DFT results

- tetragonal TiIrRhIn (space group I-4m2): HSE formation energy from the elements -0.9 eV per atom
- tetragonal BaYBi (space group I4/mmm): r²SCAN formation energy from the elements -0.9 eV per atom
- hexagonal MnNiSi, at p = 6 GPa: GGA-PBEsol net magnetization 0.7 μB per atom; vs measured: MnNiSi (Pnma) at ambient pressure: saturation moment per atom = 0.8733 μB (saturation magnetization)
- cubic germanium dioxide (space group Fm-3m): r2SCAN+D3(BJ) formation energy from the elements -1.2 eV per atom; vs measured: GeO2 (phase not stated): formation enthalpy = -580 kJ/mol, or -2.004 eV/atom (298 K)
- orthorhombic In$_5$NSb$_4$ (space group Cmmm): GGA-PBEsol cell volume per atom 25 Å3/atom
- triclinic C$_{18}$H$_{12}$N$_6$NiS$_4$ (space group P-1), at p = 1 GPa: rVV10 cell volume per atom 12 Å3/atom; vs measured: C18H12N6NiS4 (P-1) at ambient pressure: volume = 12.44 Å³/atom (100 K, diffraction)
- cubic barium metasilicate (space group Pm-3m), keeping the SrSiO$_3$ lattice: GGA-PBEsol CBM effective mass 0.32 m0
- hexagonal CaRh$_3$Ge$_2$ (space group P6/mmm): GGA-PBEsol shear modulus (VRH average) 81.79 GPa, VRH Young's modulus 208.7 GPa, stiffness matrix element C11 237.0 GPa, stiffness matrix element C12 74.33 GPa, stiffness matrix element C13 123.7 GPa, stiffness matrix element C33 314.7 GPa
- orthorhombic IrF$_2$I$_2$ (space group Cmmm): r2SCAN+rVV10 calculated density 8.027 g/cc, average nearest-neighbor distance ⟨d$_{NN}$⟩ 2.243 Å, unit-cell parameter a 6.999 Å, unit cell dimension b 7.388 Å, c 3.873 Å, mean distance between the iridium site and the 2 closest atoms 1.986 Å
- MnBi2S4 (space group C2/m), spins ferromagnetic: r²SCAN hole effective mass (harmonic mean over directions) 0.579 m0, largest local spin magnetic moment μ$_{spin}$ 4.420 Bohr magnetons
- L12 Ni3Sn (space group Pm-3m), -0.5% biaxial strain in the (001) plane: r²SCAN (remark: doubtful: the average over energy may be far from the value at the Fermi level itself, and can even change the other way) density of states within about 0.2 eV of the Fermi energy 0.671 states/eV per atom
- monoclinic Ag$_2$SiSe$_3$ (space group Cc): HSE formation energy from the elements -0.4 eV per atom